Computed values

DFT (LDA) predicts that beta-MgCl2 (P-3m1) has an elastic constant C33 of 31.69 GPa, an elastic constant C44 of 7.64 GPa and a Poisson's ratio (Hill average) of 0.264. DFT (PBE) gives LiNbMoO6 (R3) an elastic constant C33 of 170.1 GPa, an elastic constant C44 of 11.97 GPa, a Poisson's ratio (Hill average) of 0.332, a longitudinal speed of sound in a polycrystal of 4.595 km/s, a transverse speed of sound in a polycrystal of 2.303 km/s and an elastic Debye temperature of 333.6 K. DFT (PBEsol) predicts that SrMg2Bi2 (P-3m1) has an elastic constant C33 of 60.67 GPa, an elastic constant C44 of 25.93 GPa, a Poisson's ratio (Hill average) of 0.234, a longitudinal speed of sound in a polycrystal of 3.400 km/s, a transverse speed of sound in a polycrystal of 2.003 km/s and an elastic Debye temperature of 209.6 K. PBE+D3(BJ) gives ordered AlTe0.5Se0.5 (R3m) an elastic constant C33 of 34.01 GPa, an elastic constant C44 of 9.86 GPa and a hole mass (harmonic mean over directions) of 0.339 m_e. optB88-vdW predicts that ordered Zr0.5Ti0.5S2 (P-3m1) has an elastic constant C33 of 45.69 GPa, an elastic constant C44 of 12.34 GPa and a Poisson's ratio (Hill average) of 0.228. DFT (LDA) predicts that GaAlAsSb (R3m) has an elastic constant C33 of 128.9 GPa and an elastic constant C44 of 33.17 GPa. PBEsol+D3(BJ) predicts that ordered Li3OCl0.5Br0.5 (P4/mmm) has an elastic constant C33 of 108.9 GPa, an elastic constant C44 of 51.65 GPa, a Poisson's ratio (Hill average) of 0.185, a longitudinal speed of sound in a polycrystal of 6.613 km/s, a transverse speed of sound in a polycrystal of 4.112 km/s and an elastic Debye temperature of 599.8 K. DFT (LDA) gives TiTaCo6 (P4/mmm) an elastic constant C33 of 396.7 GPa, an elastic constant C44 of 189.4 GPa, a Poisson's ratio (Hill average) of 0.279, a longitudinal speed of sound in a polycrystal of 6.508 km/s, a transverse speed of sound in a polycrystal of 3.601 km/s and an elastic Debye temperature of 537.9 K. DFT (PBEsol) predicts that GaAl2P3 (P3m1) has an elastic constant C33 of 169.1 GPa and an elastic constant C44 of 42.25 GPa. Experiment gives GaN (P63mc) a C33 of 381 GPa (wurtzite, single crystal, GaN substrate), a C44 of 105 GPa (single crystal, 300 K), a Poisson's ratio of 0.183 (298 K), a Vickers hardness of 15.1 GPa, a longitudinal speed of sound of 7.799 km/s (single crystal, average of measured single-crystal elastic constants) and a transverse speed of sound of 4.444 km/s (single crystal, average of measured single-crystal elastic constants). DFT (PBE) predicts that wurtzite GaN has an elastic constant C33 of 356.2 GPa, an elastic constant C44 of 89.11 GPa, a Poisson's ratio (Hill average) of 0.253, a Vickers hardness (empirical estimate) of 15.71 GPa, a longitudinal speed of sound in a polycrystal of 7.289 km/s and a transverse speed of sound in a polycrystal of 4.194 km/s. DFT (PBE) predicts that Hf2TaC3 (I4/mmm) has an elastic constant C33 of 591.0 GPa, an elastic constant C44 of 190.6 GPa, a Drude plasma energy (mean over directions) of 5.519 eV, a Drude plasma energy (in the basal plane) of 5.417 eV, a Drude plasma energy (along c) of 5.719 eV and a resistivity times mean free path, ρλ (mean over directions) of 13.20 10⁻¹⁶ Ω m². DFT (PBE) gives ordered NiGe0.25Si0.75 (R3) an elastic constant C33 of 218.2 GPa and an elastic constant C44 of 23.18 GPa.